| formula | space group | system | theory | remark | result | measured |
|---|---|---|---|---|---|---|
| Sr4SSe3 | P2/c, No. 13 | (110) slab, film 11.0 angstroms in thickness | r2SCAN | - | CBM depth below vacuum 1.95 eV | - |
| ZrMnGe | - | (001) film, about 14 Å thick (on the ordered crystal's own axes), with Ta for the outermost Zr | PBEsol | - | vacuum work function 3.80 eV | - |
| dehydroxylated pyrophyllite (Al2Si4O11) | P-1 | - | r2SCAN+D3(BJ) | - | lattice parameter a 5.183 angstrom; unit-cell edge length b 5.190 angstrom; c lattice constant 9.355 angstrom; mass density 2.621 g/cc; nearest-neighbor distance averaged over all atoms 1.629 angstrom; average distance between Si and its 4 nearest neighbours 1.621 angstrom | a = 5.191 Å (powder X-ray diffraction, on the paper's own axes) |
| β-TaNO | P21/c | (110) surface, 7.0 Å film | LDA | - | CBM depth below vacuum 3.87 eV | - |
| MoRh3Zn2 | P4/mmm, No. 123 | - | OFR2 | doubtful: it includes the strain energy of another functional's geometry | formation energy -0.32 eV atom⁻¹ | - |
| TiNbVIr | - | slab model of the (110) surface, around 13 angstroms thick, outermost iridium swapped out for ruthenium | r2SCAN | - | vacuum work function 4.41 eV | - |
| MoPd6Zn | P4/mmm | neutral Mo vacancy, 32-atom cell | PBEsol | - | DOS near E_F (about ±0.4 eV) 0.784 states/eV per atom | - |
| BaCo2Ga5 | Immm, No. 71 | (100) slab, film 6.1 angstroms in thickness | HSE06 | - | DOS near E_F (about ±0.2 eV) 0.366 states/eV per atom | - |
| Na2HgF4 | C2/m, No. 12 | (001) slab, film 5.1 angstroms in thickness | HSE06 | - | calculated energy band gap 4.52 eV | - |
| MnGaGe | P4/nmm | - | HSE06 | - | calculated energy band gap 0.00 eV | - |
| BaPbSn2O6 | Pmm2, No. 25 | K_Ba, substituted fraction x = 1/4 | HSE06 | - | calculated widest DOS gap near the Fermi level E_F 2.491 eV; calculated energy of the lowest unoccupied state relative to the highest occupied state 0.000 eV; largest local magnetic moment (spin contribution) 0.057 Bohr magnetons | - |
| Sr5CaZn4 | P4/mmm | (110) surface, 10.9 Å film | rev-vdW-DF2 | - | vacuum work function 2.75 eV | - |